{"formula": "rhombohedral ScZr₂C₂O₂", "sg": "#166", "xc": "r²SCAN", "volume per atom [Å³ per atom]": 12.3}
{"formula": "cubic Na₄Pd₇Ga₆", "sg": "#229", "xc": "r²SCAN", "volume per atom [Å³ per atom]": 16.9}
{"formula": "monoclinic Zr₇N₉", "sg": "#12", "xc": "r²SCAN", "volume per atom [Å³ per atom]": 12.3}
{"formula": "monoclinic rubidium tetrachloroaurate", "sg": "#15", "xc": "r2SCAN+rVV10", "volume per atom [Å³ per atom]": 28.1, "measured": "volume 29.33 Å³/atom (diffraction)"}